Calculated properties

At the DFT-PBEsol level, Mo3Ru3AgAl (space group #25) ([010], [001] shear strain component = +3%) shows an electronic DOS in a window of about ±0.2 eV centered on the Fermi energy of 0.952 states/eV per atom, a total energy per atom referenced to zero strain of 1.977 meV atom⁻¹ and a stress in shear of 1.420 GPa. At the WC level, ordered Sn0.5Ge0.5As (space group #122) shows a formation energy of 0.13 eV atom⁻¹. At the rMGGAC level, C34H22S4 (space group #12) (P = 1.5 GPa) shows a calculated lowest direct band-gap energy E_dir of 0.938 eV. According to DFT (r2SCAN), Ta2Co2AlP (space group I-42d) (remark: doubtful) has an electron effective mass of 1.14 mₑ. At the rVV10 level, C3H5I5NNb (space group #33) shows a hole eff. mass (directional harmonic avg.) of 2.416 mₑ. At the rVV10 level, C6H3I3 (space group P212121) (at 6 GPa) shows an atomic volume of 14.5 Å3/atom. Experimentally, C6H3I3 (P212121) at ambient pressure has a volume of 18.62 Å³/atom (161 K, diffraction). According to DFT-PBEsol, rhombohedral BiFeO3 (space group R3c) (+1.8% shear strain between [1-100] and [11-20]) has a hole eff. mass (directional harmonic avg.) of 2.962 mₑ, a largest single-site spin moment (m_max) of 3.519 μ_B, a total energy per atom referenced to zero strain of 0.536 meV atom⁻¹ and a stress in shear of 0.790 GPa. As measured, unstrained BiFeO3 (R3c) has an ordered moment of 3.8 μB (for Fe, approximate). At the DFT-PBEsol level, Ru2P2SeS (space group P-1) (P-1 order with 36% unlike pairs) shows a formation energy of -0.60 eV atom⁻¹. According to DFT (r2SCAN), ScFeSb (space group #186) (↑↓↑↓ spin stacking of (11-20) planes) has an electronic DOS in a window of about ±0.4 eV centered on the Fermi energy of 0.556 states/eV per atom and a largest single-site spin moment (m_max) of 2.262 μ_B. According to hybrid DFT (HSE06), Ti2TaSiGe5 (space group C2) has a calculated band gap Eg of 0.00 eV. At the MS1 level, Ga2Al4Sb5P (space group P3m1) shows an optical absorption threshold at 10 per micron of 2.314 eV, a R(589 nm) of 35.70 %, a real refractive index (589 nm) of 3.941, an imaginary part of the refractive index at 589 nm of 0.319, a real refractive index (193 nm) of 0.908 and an imaginary part of the refractive index at 193 nm of 2.350. At the hybrid DFT (HSE06) level, CoInNi4 (space group #6) shows an electronic DOS in a window of about ±0.2 eV centered on the Fermi energy of 0.265 states/eV per atom, a spin polarization near EF of -6.39 % and a largest single-site spin moment (m_max) of 2.136 μ_B. According to DFT (LDA), CdHgSSe (space group #156) has an atomic volume of 25.8 Å3/atom. At the MS0 level, C26H16Se2 (space group P21/c) shows a hole eff. mass (directional harmonic avg.) of 2.495 mₑ. According to r2SCAN+rVV10, HfZrVTe6 (space group #8) has a magnetic moment per atom of 0.20 μ_B/atom. According to DFT-PBEsol, RhLi7 (space group #225) (remark: doubtful) has an average nearest-neighbor distance of 2.779 Å, a cell parameter a of 7.859 Å and a mean bond length between the Li site and its 12 nearest neighbours of 2.779 Å.